Compound, Space group, System, lab value, Method, Remark, Result
α-Al2O3, R-3c, at 12 GPa, Al2O3 (R-3c) at ambient pressure: volume 8.50 Å³/atom (diffraction), PET-OMat-S (machine-learned potential), -, volume 8.3 Å³ per atom
TiTe2, -, sheet, -, r2SCAN meta-GGA, -, lowest ω_opt(Γ) (< 0 if imaginary) 97.89 1/cm
ZnSnN2, R3m, -, -, PET-MAD-S 1.6+D3(BJ) (machine-learned potential), -, ΔEf -0.06 eV atom⁻¹
PbSc2B2O7, R32, -, -, vdW-DF-cx, doubtful, harmonic average of the effective mass of holes over crystal directions 7.569 m₀
scheelite-type NaLaW2O8, I-4, +3% uniaxial strain along [001], -, DFT (PBE), -, volume 14.6 Å³ per atom
Sc2O2Se, I4/mmm, at 9 GPa, -, GW (G₀W₀@PBE), -, theoretical smallest direct gap 3.553 eV
ordered In0.75Ga0.25Se0.5S0.5, P3m1, at 6 GPa, -, PET-MAD-S 1.6+D3(BJ) (machine-learned potential), -, lowest ω_opt(Γ) (< 0 if imaginary) 30.96 1/cm
In5AlP2Sb4, P3m1, on the lattice of In5AlAs2Sb4, -, DFT (PBEsol), -, theoretical energy band gap 0.00 eV
W2MoGe2Si4, Cm, -1.5% uniaxial strain along [010], -, DFT (PBEsol), -, lattice parameter along the a axis 8.586 Å; lattice constant b 3.183 Å; lattice constant c 9.761 Å; mass per unit volume 9.700 g cm⁻³; average nearest-neighbor distance ⟨dNN⟩ 2.597 Å; shortest Ge–X distance (X in the first shell) 2.631 Å
ordered Hf0.75Zr0.25Se2, -, "atomically thin sheet, +0.75% biaxial strain in its plane", -, PBE0@PBE, -, E_vac − E_VBM 6.48 eV
CuS2, Pnnm, +1% uniaxial strain along [100], -, DFT (PBE), -, "density of states within about 0.2 eV of the Fermi energy 0.446 states/eV per atom; strain energy Es 0.433 meV/atom; σ (uniaxial, tension positive) 0.948 GPa"
SrAs2O6, P-31m, -, -, RPBE, -, volume 13.6 Å³ per atom
cubic perovskite CsCdF3, Pm-3m, "+3.6% uniaxial strain along [001], other dimensions held", -, GLLB-SC, doubtful, harmonic average of the effective mass of holes over crystal directions 0.781 m₀
Ga2In2AsSb3, Pm, -, -, DFT (PBEsol), -, ΔEf -0.07 eV atom⁻¹
Fe2CoZn10, Fmm2, -, -, DFT (PBE), -, volume 14.0 Å³ per atom
CaB2SnO6, R-3, -, volume 10.96 Å³/atom (diffraction), DFT (PBEsol), -, volume 11.0 Å³ per atom
GaSb, -, +0.8% biaxial strain in the (110) plane, "unstrained GaSb (zinc blende, F-43m): highest zone-centre phonon 225.6 cm⁻¹ (Raman scattering)", DFT-LDA, without LO-TO splitting, highest-frequency Γ mode without LO–TO splitting 223 1/cm
HfSSe, C2/m, +2.25% shear strain between [010] and [001], -, PBE+D3(BJ), -, effective mass of electrons 0.41 m₀
Nd2NiO4, Fmmm, -, Nd2NiO4 (Cmce): volume 13.04 Å³/atom (diffraction), CHGNet 0.3.0 (machine-learned potential), -, volume 13.2 Å³ per atom
In2AsBi, P-4m2, -, -, vdW-DF, -, density of states within about 0.2 eV of the Fermi energy 0.497 states/eV per atom; average electron speed at the Fermi level 8.554 10⁵ m/s
Ge2Sb2S5, Cm, +2% biaxial strain in the (001) plane, -, MACE-MPA-0 (machine-learned potential), -, strain energy Es -1.747 meV/atom; average in-plane stress (tensile positive) 0.454 GPa
NiSi, Pmmn, -, "NiSi (Pnma): band gap 0 eV (a metal, no gap)", optB86b-vdW, -, theoretical energy band gap 0.00 eV
Li2CdPb, Fm-3m, -, -, DFT (PBEsol), -, density of states within about 0.2 eV of the Fermi energy 0.325 states/eV per atom
Pb2SnTiO6, P4mm, -, -, SevenNet-l3i5+D3(BJ) (machine-learned potential), without LO-TO splitting, highest-frequency Γ mode without LO–TO splitting 731 1/cm
LiSb2, Cmcm, +0.75% biaxial strain in the (100) plane, -, DFT (PBEsol), -, lattice parameter along the a axis 4.020 Å; lattice constant b 16.82 Å; lattice constant c 4.205 Å; mass per unit volume 5.851 g cm⁻³; average nearest-neighbor distance ⟨dNN⟩ 2.971 Å; shortest Li–X distance (X in the first shell) 2.913 Å
Pb3HfTi2O9, P4mm, -, -, DFT (PBEsol), -, ΔEf -2.49 eV atom⁻¹
Nb2O5, P2_1/m, -2.4% uniaxial strain along [100], "unstrained Nb2O5 (orthorhombic T-phase, Pbam): band gap 3.42 eV (powder, UV-vis spectroscopy)", HSE06@PBE, -, theoretical smallest direct gap 4.778 eV
Fe2Co2PtNi, P4mm, "+2.4% biaxial strain in the (001) plane, other dimensions held", -, DFT (PBE), -, average nearest-neighbor distance ⟨dNN⟩ 2.496 Å; shortest Fe–X distance (X in the first shell) 2.436 Å; maximum first-shell Fe–neighbour separation r_max 2.533 Å
NiSe2, Pa-3, -, volume 17.65 Å³/atom (diffraction), PET-OMat-S (machine-learned potential), -, volume 17.5 Å³ per atom
FeCo3PtNi3, P-4m2, +1.6% uniaxial strain along [001], -, EAM (force field), -, volume 11.4 Å³ per atom
InN, P-6m2, started as WC type, InN (P63mc): density 6.81 g/cm³ (298 K), PBE+D3(BJ), -, mass per unit volume 8.084 g cm⁻³; average nearest-neighbor distance ⟨dNN⟩ 2.371 Å; lattice parameter along the a axis 3.230 Å; lattice constant c 2.929 Å; smallest separation between any indium atom and another atom 2.371 Å
Si-XII, -, -, "Si (cubic, Fd-3m): density 2.33 g/cm³ (298 K)", DFT (PBE), -, mass per unit volume 2.550 g cm⁻³; average nearest-neighbor distance ⟨dNN⟩ 2.368 Å; lattice parameter along the a axis 9.459 Å; lattice constant c 5.664 Å; smallest separation between any silicon atom and another atom 2.363 Å